{"compound": "In2Ga2N3As", "space_group": "Pm", "system": "uniaxial strain ∥ [100]: +1.5%", "method": "DFT-PBE", "lattice constant a [Å]": 5.952, "lattice constant b [Å]": 3.561, "lattice constant c [Å]": 6.281, "density [g/cm³]": 6.063, "mean distance to the nearest neighbour [Å]": 2.086, "shortest distance from N to its first shell of neighbours [Å]": 1.961}
{"compound": "Ce4AuPdCu2", "space_group": "Pmmm", "system": "P = 4 GPa", "method": "revPBE", "calculated band gap [eV]": 0.00}
{"compound": "ordered Sc0.5In0.25Al0.25N", "space_group": "R-3m", "system": "(0001) biaxial strain, ε = -1.2%", "method": "LDA (VWN)", "calculated smallest direct gap [eV]": 1.886}
{"compound": "TiSiO4 (titanium orthosilicate)", "space_group": "Cmmm", "method": "PW91+U", "remark": "without LO-TO splitting", "highest zone-center phonon [cm-1]": 830}
{"compound": "Al (aluminum)", "space_group": "Fm-3m", "system": "(110) biaxial strain, ε = -1.2%", "method": "MEAM (force field)", "volume [Å³/atom]": 16.4, "experiment": "unstrained Al (Fm-3m): volume 16.41 Å³/atom (diffraction)"}
{"compound": "Cd2HgSeTe2", "space_group": "I-4m2", "method": "revPBE+D3(BJ)", "shear modulus (Hill average) [GPa]": 11.47, "Young's modulus (Hill average) [GPa]": 31.75, "elastic constant C11 [GPa]": 66.42, "elastic constant C12 [GPa]": 31.16, "elastic constant C13 [GPa]": 40.87, "elastic constant C33 [GPa]": 51.00}
{"compound": "Hg5S3SeTe", "space_group": "R3m", "system": "-3% biaxial strain in the (0001) plane", "method": "Stillinger-Weber (force field)", "volume [Å³/atom]": 26.3}
{"compound": "Ba3ZrTi2O9", "space_group": "Cmm2", "method": "LAK", "calculated smallest direct gap [eV]": 3.013}
{"compound": "ordered Sn0.75Ge0.25O2", "space_group": "Pmmm", "method": "BLYP", "hole mass (harmonic mean over directions) [m_e]": 1.611}
{"compound": "MgPdTe4", "space_group": "P21/c", "system": "+0.5% biaxial strain in the (010) plane", "method": "DFT-PBEsol", "longest distance from Te to its first shell of neighbours [Å]": 2.994, "strain normal to the (010) plane [%]": -0.495}
{"compound": "MnCoNi", "space_group": "P3m1", "method": "MACE-MPA-0 (machine-learned potential)", "elastic constant C11 [GPa]": 276.0, "elastic constant C12 [GPa]": 105.1, "elastic constant C13 [GPa]": 42.59, "elastic constant C33 [GPa]": 280.9, "elastic constant C44 [GPa]": 47.20}
{"compound": "Al5P2As2Sb", "space_group": "R3m", "method": "GFN1-xTB (tight binding)", "remark": "without LO-TO splitting", "highest zone-center phonon [cm-1]": 422}